## HfO6Sr2Ti (Amm2)
GGA-PBE results
V/N: 13.4 Å³ per atom

## Cl4Cs6O (R-3c)
DFT-LDA results
V/N: 34.4 Å³ per atom
measured: volume = 38.18 Å³/atom (diffraction)